Rb<sub>3</sub>InSi<sub>5</sub>O<sub>12</sub>(OH)<sub>2</sub> [Cc] was studied in DFT-r2SCAN, where its H–O nearest-neighbor distance equals 0.97 angstrom, its Si–O nearest-neighbor distance equals 1.58 angstrom, its In–O nearest-neighbor distance equals 2.14 angstrom and its Rb–O nearest-neighbor distance equals 2.84 angstrom. CeSi3N5 [P212121] was studied in r²SCAN shifted to the HSE06 gap, where its n(0) equals 2.00, its electronic contribution to the dielectric constant equals 3.98, its RI at 589 nm equals 2.02, its zero-frequency electronic birefringence Δn(0) equals 0.008, its optical birefringence at 589 nm equals 0.008 and its reciprocal dispersive power equals 56. Within r²SCAN+U, Sr<sub>3</sub>LaMn<sub>4</sub>O<sub>10</sub> [Pm] is found to have a d ln μ/d ln V of the magnetic moment μ of 0.21 and an incompressibility K of 114 GPa. Within r²SCAN shifted to the HSE06 gap, LaTeF [P6<sub>3</sub>/mmc] is found to have a calculated absorption onset relative to the band gap of 0.08 eV, an energy at which direct absorption first reaches 10 per micrometre of 2.84 eV, an α at 589 nm (direct transitions only) of 2.0 per μm and a theoretical maximum power conversion efficiency of a 0.5 μm thick solar cell from direct absorption of 25.2 %. La<sub>2</sub>Ru<sub>3</sub>Si [R-3m] was studied in DFT-r2SCAN, where its average interband dielectric loss factor ε″ over the 800–2500 nm band equals 50. Within r²SCAN+U, V<sub>4</sub>O<sub>7</sub> [P-1] is found to have a bulk/shear modulus ratio of 2.35, a speed of longitudinal sound waves of 8.51 km/s, a transverse wave speed c<sub>T</sub> of 4.44 km/s, an average sound velocity of 4.96 km/s, a Θ<sub>D</sub> of 682 K and a glass limit of κ<sub>lat</sub> of 2.1 W/(m·K). In the lab, it shows a Debye temperature of 729 K. Within DFT-r2SCAN, La<sub>8</sub>PtGe<sub>5</sub> [I-4] is found to have a density of states at the Fermi level with spin-orbit coupling of 0.28 per eV per atom. Cu<sub>2</sub>Ga<sub>2</sub>Se<sub>7</sub>Cl<sub>8</sub> [C2/c] was studied in r²SCAN+rVV10 shifted to the HSE06 gap, where its n(0) equals 2.11, its electronic contribution to the dielectric constant equals 4.46, its RI at 589 nm equals 2.25, its zero-frequency electronic birefringence Δn(0) equals 0.150, its optical birefringence at 589 nm equals 0.235 and its energy at which direct absorption first reaches 1 per micrometre equals 2.75 eV. Within DFT-r2SCAN, La4Ru2Sn [Cc] is found to have a La 5d orbital occupancy per atom of 2.1, a DOS-weighted average of E − E<sub>F</sub> over occupied La 5d states of -1.81 eV, a La 4f orbital occupancy per atom of 0.2, a DOS-weighted average of E − E<sub>F</sub> over occupied La 4f states of -1.51 eV, a Ru 4d orbital occupancy per atom of 7.4 and a DOS-weighted average of E − E<sub>F</sub> over occupied Ru 4d states of -1.91 eV. Ca<sub>3</sub>P [Pnma] was studied in r²SCAN+rVV10, where its V/N equals 30.5 A^3/atom. Ag<sub>2</sub>BeSnSe<sub>4</sub> [I-4] was studied in r²SCAN+rVV10, where its m<sub>h</sub> (∥ ab) equals 0.93 m0 and its hole effective mass along c equals 0.65 m0. FeOCl [Pmmn] was studied in r²SCAN+U+rVV10, where its band gap pressure coefficient equals -20.2 meV/GPa, its calculated bandgap volume deformation potential α<sub>V</sub> equals 0.62 eV, its calculated volume deformation potential of the minimum direct band gap equals 0.63 eV, its d ln μ/d ln V of the magnetic moment μ equals 0.03 and its incompressibility K equals 30.7 GPa. In the lab, it shows a bulk modulus of 45 GPa (FeOCl type, 6 K, XRD equation of state). KThPt<sub>2</sub>Sb<sub>2</sub> [P-3m1] was studied in r²SCAN+rVV10, where its plasma frequency ω<sub>p</sub> equals 3.24 eV, its RMS Fermi velocity equals 6.28 ×10⁵ m/s, its product of resistivity and mean free path equals 30.1 ×10⁻¹⁶ Ω m², its smallest principal plasma frequency equals 0.45 eV, its Drude plasma energy (maximum over directions) equals 3.96 eV and its resistivity × MFP along the best axis equals 20.3 ×10⁻¹⁶ Ω m². Within DFT-r2SCAN, Fr2SiB4O9 [C2] is found to have a V/N of 14.7 A^3/atom. Within r²SCAN+U, MnTeO2 [R-3m] is found to have a ρλ figure of merit along the worst transport axis of 77.5 ×10⁻¹⁶ Ω m². Within DFT-r2SCAN, Pd<sub>14</sub>CuSb [Amm2] is found to have a density of states at the Fermi level with spin-orbit coupling of 1.20 per eV per atom.